DFT results

crystal	symmetry	case	lab value	method	remark	result
KLu2CuS4	Cmcm	-	-	r²SCAN	-	binding energy of a hydrogen-like donor 83.3 meV; orbital radius of a hydrogen-like donor 6.3 Å; static permittivity that screens a point charge 13.8
Pt2Te3	R-3m	-	-	r2SCAN+D4	-	bulk modulus 61 GPa
Ba<sub>2</sub>LuSbO<sub>6</sub>	Fm-3m, no. 225	-	-	an estimate of Ce³⁺'s light (r2SCAN+U ΔSCF and a learned potential's force constants)	-	estimated Stokes shift of Ce³⁺ 0.20 eV; estimated width of each of Ce³⁺'s two emission bands at 300 K 188 meV
MnCr2O4	Fd-3m	-	band gap = 2.5 eV (single crystal, 10 K, optical conductivity onset from reflectivity)	r2SCAN+U+rVV10	-	computed least direct gap 2.91 eV
CuGa3P2Se2	P-4m2	-	-	r²SCAN	-	energy of formation -0.5 eV per atom
Ga<sub>4</sub>SbAs<sub>3</sub>	P-43m, no. 215	-	-	DD-RSH-CAM with spin-orbit coupling	-	computed excess of the least direct gap over the band gap by DD-RSH-CAM 0.00 eV
Sr<sub>5</sub>Ag<sub>2</sub>O<sub>8</sub>	I4/mmm, no. 139	-	-	r²SCAN	-	depth of the self-trapped hole's level 0.81 eV; hole self-trapping energy 0.307 eV
Cu<sub>23</sub>VO<sub>24</sub>	P-1, no. 2	-	-	r2SCAN+U	-	density 6.33 g/cm³
HfSn15O32	Fmmm	-	-	B3LYP	-	volume 12 Å³ per atom
Ba<sub>3</sub>Cr<sub>2</sub>O<sub>8</sub>	R-3m, no. 166	-	-	r²SCAN	-	bulk modulus 79 GPa
trigonal V<sub>6</sub>C<sub>5</sub>	-	isolated In solute atom	-	r²SCAN	-	heat of solution of In 3.93 eV; heat of solution of In at saturation 3.93 eV; change of volume by one atom of In 6.8 Å³
Heusler ScPt<sub>2</sub>In	-	-	-	r2SCAN+rVV10	-	surface energy of the lowest termination of the easiest face 1.37 J/m²
Lu<sub>2</sub>CTe	P6<sub>3</sub>/mmc, no. 194	-	-	HSE	-	computed band gap 0.0 eV
Zr<sub>5</sub>Ge<sub>4</sub>	P4<sub>1</sub>2<sub>1</sub>2, no. 92	-	-	r²SCAN	-	shear modulus 78 GPa; Young's modulus 195 GPa
MgGa<sub>2</sub>Te<sub>4</sub>	P-3m1, no. 164	-	-	HSE06+D3	-	computed band gap 0.8 eV
MnPdGe (20-21)	P-62m, no. 189	-	-	r²SCAN	-	surface energy 1.1 J/m²
Pb3(AsO4)2	R-3m	-	Pb3(AsO4)2 (P21/c): volume = 15.04 Å³/atom (diffraction)	r²SCAN	-	volume 14 Å³ per atom
MgNbBr6	P-31c	(0001) surface	-	r2SCAN+rVV10	-	surface energy 0.1 J/m²
Ba<sub>2</sub>Bi<sub>2</sub>O<sub>5</sub>	P2<sub>1</sub>/m, no. 11	-	-	HSE	-	computed least direct gap 3.31 eV; computed band gap with spin-orbit coupling 3.25 eV; density 6.54 g/cm³; energy above competing phases -29 meV/atom
NiZr<sub>12</sub>Sn<sub>3</sub>O<sub>32</sub>	I-42m, no. 121	-	-	r²SCAN	-	density 6.26 g/cm³; energy above competing phases 84 meV/atom; cohesive energy 6.75 eV/atom
InGa<sub>3</sub>Se<sub>4</sub>	P6<sub>3</sub>mc, no. 186	-	-	r2SCAN+rVV10	-	volume 26 Å³ per atom
thortveitite-type Sc<sub>2</sub>Ge<sub>2</sub>O<sub>7</sub>	-	-	-	r²SCAN	without LO-TO splitting	top optical phonon 1031 cm⁻¹
KLiBi<sub>2</sub>S<sub>4</sub>	R-3m, no. 166	-	-	r2SCAN+rVV10	-	density 5.13 g/cm³; energy above competing phases 6 meV/atom; cohesive energy 3.40 eV/atom
ilmenite-type ZnTiO<sub>3</sub> (10-14)	R-3, no. 148	-	-	r2SCAN+rVV10	-	surface energy 1.1 J/m²